ScB$_3$N$_4$ (Imm2) | LDA | density of states within about 0.2 eV of the Fermi level: 0.206 states/eV per atom
Y$_2$HfIr$_3$ (P4/mmm) | r²SCAN | density of states within about 0.2 eV of the Fermi level: 0.381 states/eV per atom
CoNiCl$_6$ (P$\bar{3}$1m) | r²SCAN+rVV10 (remark: doubtful: the average over energy may be far from the value at the Fermi level itself, and can even change the other way) | density of states within about 0.2 eV of the Fermi level: 0.463 states/eV per atom
YbRuO$_3$ (Pnma) | BEEF-vdW (remark: 4f moments left out) | magnetic moment: 0.20 μB/atom
Li$_4$UO$_5$ (I4/m), biaxially strained by +0.75% in the (001) plane | MACE-MPA-0 (machine-learned potential) (remark: without LO-TO splitting) | highest zone-center phonon: 694 cm-1
NbMo$_2$CrN$_2$ (P4mm), biaxially strained by +1% in the (001) plane | SevenNet-0 (machine-learned potential) | volume: 12.2 Å³/atom
NaNCO (R3m), +2.4% equibiaxial strain in (0001), other strain components zero | GGA-PBEsol | hole mass (harmonic mean over directions): 2.588 m_e | energy relative to the unstrained cell: 1.884 meV/atom | mean in-plane stress, positive in tension: 1.053 GPa
PtCu$_6$In (P$\bar{6}$m2), under 10 GPa | r²SCAN | change in volume: -5.415 %
vanadium aluminium carbide MAX phase (P6$_3$/mmc) | HSE (remark: doubtful: it includes the strain energy of another functional's geometry) | formation energy: -0.65 eV/atom [measured: formation enthalpy -188 kJ/mol, or -0.488 eV per atom (give or take 0.037, at 298 K, from a reaction's equilibrium temperature)]
RbKMg$_2$BiSb (Aem2) | HSE | formation energy: -0.62 eV/atom
K$_2$AuCuTe$_2$ (C2/m) | HSE | calculated smallest direct gap: 2.198 eV | median energy of the optical transitions: 4.824 eV
ferberite (FeWO4) (P2/c) | r²SCAN | density of states within about 0.4 eV of the Fermi level: 0.407 states/eV per atom | spin polarisation near the Fermi level: -99.35 % | largest spin moment on one atom: 3.706 μB [measured: ordered moment 4.75 μB (for Fe, 30 K, neutron powder diffraction)]
Pd4In3Sn3 (Pm) | PET-OMat-S (machine-learned potential) | formation energy: -0.41 eV/atom
NiAg5In4 (C2/m) | r²SCAN | lattice constant a: 17.95 Å | lattice constant b: 4.150 Å | lattice constant c: 5.576 Å | density: 8.558 g/cm³ | mean distance to the nearest neighbour: 2.692 Å | β of the conventional cell: 99.06 °
Mg$_2$TiSiN$_4$ (Pmc2$_1$) | vdW-DF-cx (remark: doubtful: it includes the strain energy of another functional's geometry) | energy relative to the Pmn21 order: -13.11 meV/atom
CuSn$_2$ (Fm$\bar{3}$m) | HSE | calculated band gap: 0.00 eV
ordered Si$_{0.5}$Ge$_{0.5}$O$_2$ (Cmmm) | r²SCAN | formation energy: -2.37 eV/atom
Hf$_3$Sn$_2$Se$_7$Te$_3$ (P3m1) | vdW-DF-C09 (remark: doubtful: it includes the strain energy of another functional's geometry) | formation energy: -0.83 eV/atom
CaB$_2$GeO$_6$ (R$\bar{3}$) | AM05 | volume: 10.2 Å³/atom
SiCoGe (Pnma), uniaxial [010] strain of -1% | PBEsol+DMFT | largest lasting moment of a d shell in the paramagnet: 0.141 μB | largest instantaneous moment of a d shell: 1.335 μB | mass enhancement of the quasiparticles: 1.262
RuCoPtAl (F$\bar{4}$3m) | PET-OMat-S (machine-learned potential) | lowest optical phonon at the zone centre (negative if imaginary): 143.7 cm⁻¹
C8H10N2O6 (P1), at 3 GPa | G0W0+BSE | binding energy of the lowest direct exciton: 1.598 eV | energy of the lowest bright exciton: 4.506 eV | refractive index at 589 nm with excitons: 1.687
Sr$_4$GaSi$_3$ (Pmm2), uniaxial [001] strain of +1% | WC | density of states within about 0.2 eV of the Fermi level: 0.360 states/eV per atom
TiCoPtAl (F$\bar{4}$3m), uniaxial [001] strain of +1.2% | r²SCAN+rVV10 | density of states within about 0.2 eV of the Fermi level: 0.202 states/eV per atom | mean Fermi velocity: 2.895 10⁵ m/s | spin polarisation near the Fermi level: 83.17 % | largest spin moment on one atom: 1.685 μB | energy relative to the unstrained cell: 0.855 meV/atom | uniaxial stress, positive in tension: 1.736 GPa
copper scandium oxide (Fdd2) | HSE | calculated band gap: 3.63 eV [measured: CuScO2 (phase not stated): optical gap 3.3 eV]
LiTi2PbO6 (C2/c) | r²SCAN | formation energy: -2.57 eV/atom
Ba2Ca2As2O (I4/mmm) | r²SCAN+rVV10 (remark: doubtful: it includes the strain energy of another functional's geometry) | formation energy: -2.00 eV/atom
MgAl$_2$Se$_4$ (Ima2), chemically ordered, C2 | HSE | formation energy: -1.10 eV/atom
PtAg$_2$CuIn$_2$ (P3m1) | optB86b-vdW | density of states within about 0.2 eV of the Fermi level: 0.257 states/eV per atom
HgMn$_6$S$_7$ (I$\bar{4}$m2) | MACE-MPA-0 (machine-learned potential) | volume: 23.1 Å³/atom
tellurium (P3$_1$21), uniaxial [0001] strain of +1.2% | HSE | calculated band gap: 0.84 eV [measured: unstrained Te (P3121): band gap 0.33 eV]
Nb$_5$Mo (P$\bar{3}$m1) | HSE | calculated band gap: 0.00 eV